hexagonal LaY (P63/mmc, No. 194), pressurized to 4 GPa by SCAN (remark: doubtful: it includes the strain energy of another functional's geometry) => relative enthalpy ΔH vs. the P-6m2 polymorph -10.33 meV/atom
RuIrCo (P3m1), at 6 GPa by PBEsol => volumetric change -1.848 %
rhombohedral magnesium germanium nitride (R3m, No. 160) by LDA (remark: doubtful) => directionally averaged hole effective mass (harmonic mean) 0.467 m0
orthorhombic BaCaTi2O6 (Pmm2, No. 25) by SevenNet-l3i5 (machine-learned potential) => mean atomic volume 12.7 Å^3/atom
zinc-blende Si0.5Sn0.5 by HSE06 => theoretical lowest direct band-gap energy E_dir 1.082 eV
trigonal WNbAl10 (P312, No. 149) by PBE => density 4.759 g cm⁻³, average nearest-neighbor distance 2.774 Å, a 4.951 Å, unit-cell edge length c 8.983 Å, ⟨d⟩ from the Nb site to its 12 NNs 2.832 Å
trigonal Pt3S2Se4 (P-3m1, No. 164), uniaxially strained by +0.75% along [11-20] by optB88-vdW (remark: doubtful) => near-Fermi-level density of states (DOS, window half-width ≈ 0.2 eV) 0.164 states/eV per atom
tetragonal ordered CsCl0.5Br0.5 (P4/mmm, No. 123) by PBEsol => static ε_r 9.1
rhombohedral Mn2HfTiO6 (R3, No. 146) by LAK => net spin moment 0.00 μ_B/atom
tetragonal ordered Ba0.5Sr0.5F2 (P4/nmm, No. 129), under biaxial strain of +1% in the (001) plane, other dimensions fixed by PBEsol => average nearest-neighbor distance 2.579 Å, smallest first-neighbour distance of strontium 2.546 Å, largest Sr–ligand distance in the first coordination shell 2.551 Å
tetragonal ordered W0.5Mo0.5Co3 (P4/mmm, No. 123) by PBEsol => net spin moment 0.13 μ_B/atom
orthorhombic PbZrS3 (Pnma, No. 62) by PBE => mean atomic volume 25.2 Å^3/atom; vs lab value: volume 23.63 Å³/atom (diffraction)
orthorhombic Ti2MoRu3Si3 (Amm2, No. 38) by BLYP => near-Fermi-level density of states (DOS, window half-width ≈ 0.2 eV) 0.810 states/eV per atom
tetragonal LaMn2F8 (I-42m, No. 121) by PBE+U => formation energy from the elements -3.41 eV atom⁻¹
tetragonal ZnSn5O6 (P4mm, No. 99) by PBE+D3(BJ) => m_e* 0.36 m0
orthorhombic ordered Sn0.3Ge0.3Si0.4 (Imm2, No. 44) by GFN1-xTB (tight binding) => mean atomic volume 25.6 Å^3/atom
InGaAl2Sb4 (P1), P1 order with 58% unlike pairs by PBE => density 4.766 g cm⁻³, average nearest-neighbor distance 2.714 Å, a 7.736 Å, cell length b 8.945 Å, unit-cell edge length c 8.948 Å
hexagonal VPtSi (P-62m, No. 189) by PW91 (remark: not the ground state; doubtful: it includes the strain energy of another functional's geometry) => formation energy from the elements -0.58 eV atom⁻¹
monoclinic TiTa5Al6 (P2/m, No. 10), pressurized to 12 GPa by PBE => near-Fermi-level density of states (DOS, window half-width ≈ 0.4 eV) 0.461 states/eV per atom
cubic perovskite potassium manganese fluoride by PBE (remark: not the ground state) => a 4.248 Å, density 3.272 g cm⁻³, average nearest-neighbor distance 2.300 Å; vs lab value: a = 4.182 Å (cubic, single crystal, 192.4 K, X-ray Bond technique), density 3.395 g/cm³ (perovskite, pycnometry)
orthorhombic ordered GeS0.5Se0.5 (Pmn21, No. 31) by r2SCAN (remark: doubtful: it includes the strain energy of another functional's geometry) => formation energy from the elements -0.23 eV atom⁻¹
Be (P63/mmc), -0.8% biaxial strain in the (0001) plane by PET-MAD-S 1.6 (machine-learned potential) (remark: without LO-TO splitting) => highest-frequency Γ mode without LO–TO splitting 661 1/cm
tetragonal ordered Sn0.125Si0.375Ge0.5 (P-4m2, No. 115), uniaxially strained by +1.6% along [001] by PBE (remark: doubtful: the gap is so narrow that the bands may be inverted) => directionally averaged hole effective mass (harmonic mean) 0.058 m0
zinc-blende AlAs (F-43m), +1.5% biaxial strain in the (001) plane by PBEsol (remark: without LO-TO splitting) => highest-frequency Γ mode without LO–TO splitting 348 1/cm; vs lab value: unstrained AlAs (zinc blende, F-43m): highest zone-centre phonon 363 cm⁻¹ (Raman)
orthorhombic FeNi3B2 (Fmm2, No. 42), +1.5% (100) biaxial strain by PBEsol => near-Fermi-level density of states (DOS, window half-width ≈ 0.2 eV) 0.810 states/eV per atom, spin polarization near the Fermi level -28.86 %, largest on-site spin moment 1.957 Bohr magnetons
molybdenum trisulfide, 2D form by HSE06@PBE => ionization energy 6.45 eV
BaPbO3 (Imma), +0.5% uniaxial strain along [100] by PBEsol => lowest zone-center optical phonon frequency (negative if imaginary) 54.78 1/cm
trigonal ZrGeCl6 (P-31m, No. 162) by rev-vdW-DF2 => theoretical lowest direct band-gap energy E_dir 2.506 eV
Pt4B3 (C2/c) by PET-OMat-S (machine-learned potential) => mean atomic volume 12.3 Å^3/atom
rhombohedral gallium oxide (R3m, No. 160) by AM05 => mean atomic volume 10.5 Å^3/atom; vs lab value: Ga2O3 (C2/m): volume 10.44 Å³/atom (273 K, diffraction)
tetragonal perovskite lead titanate, -2% (110) biaxial strain by PBEsol => a 3.846 Å, density 8.158 g cm⁻³, average nearest-neighbor distance 1.993 Å, largest Ti–ligand distance in the first coordination shell 1.953 Å, strain perpendicular to the (110) plane 1.150 %; vs lab value: unstrained PbTiO3 (macedonite, tetragonal perovskite, P4mm): density 7.82 g/cm³; unstrained PbTiO3 (tetragonal perovskite, P4mm): a = 3.899, c = 4.153 Å
HfZrO4 (Pmmn), -0.8% uniaxial strain along [100] by PBE => theoretical lowest direct band-gap energy E_dir 4.210 eV